DFT results

rhombohedral SrMnF6 (R-3m) by r2SCAN+rVV10 -> largest spin moment on one atom 2.560 μB
RhCo2Al3 (P4/mmm), (110) surface, 6.1 Å film by HSE06 (remark: doubtful) -> largest spin moment on one atom 1.535 μB
tetragonal RbMnCl3 (P4/mbm) by LDA (remark: not the ground state) -> largest spin moment on one atom 4.436 μB [lab value: RbMnCl3 (phase not stated): ordered moment 4.2 μB (for Mn, 4.2 K, from (102) magnetic line, neutron diffraction)]
monoclinic MnAlB (C2/m), (010) surface, 4.4 Å film by HSEsol -> largest spin moment on one atom 3.247 μB
Ba3MnSb2O6 (P-3m1), (10-10) surface, 15.0 Å film by PBEsol (remark: doubtful) -> largest spin moment on one atom 3.815 μB
cubic HfFe2Ge (Fm-3m), (110) surface, 8.4 Å film by PBEsol (remark: doubtful) -> largest spin moment on one atom 0.748 μB
scheelite LuVO4, Ge on the O site, 1 in 16 by r2SCAN (remark: doubtful: differences from other cells or methods may come from unequal k-meshes, smearings or other settings) -> largest spin moment on one atom 1.457 μB
cubic CrAsSe (P213) by HSE06 -> largest spin moment on one atom 3.097 μB
triclinic MnBi2Te4 (P-1) by PBEsol (remark: not the ground state) -> largest spin moment on one atom 4.248 μB [lab value: MnBi2Te4 (R-3m): ordered moment 4.04 μB (for Mn, 10 K, neutron powder diffraction)]
akimotoite (MgSiO3), Re on the Mg site, 1 in 14 by r2SCAN (remark: doubtful: differences from other cells or methods may come from unequal k-meshes, smearings or other settings) -> largest spin moment on one atom 0.596 μB
monoclinic Cu3O2F2 (P21/c), (010) surface, 12.0 Å film by r2SCAN (remark: doubtful: two programs disagree under PBEsol) -> largest spin moment on one atom 0.701 μB
tetragonal Ca2CuAgCoO2S2 (I-4m2) by LDA (remark: doubtful) -> largest spin moment on one atom 1.524 μB
Ba5Cr5O14 (P-3m1), Mo substituting for Cr (site 3 of 3), 1 in 5 by HSE12 (remark: not the ground state; doubtful) -> largest spin moment on one atom 2.871 μB
cubic Ba2FeNbO6 (Fm-3m) by r2SCAN (remark: not the ground state) -> largest spin moment on one atom 4.120 μB
cubic Ni8N (Fm-3m), (111) surface, 4.1 Å film by HISS (remark: doubtful) -> largest spin moment on one atom 0.910 μB
wolframite NiWO4, Al on the W site, 12.5% Al by r2SCAN (remark: not the ground state) -> largest spin moment on one atom 1.736 μB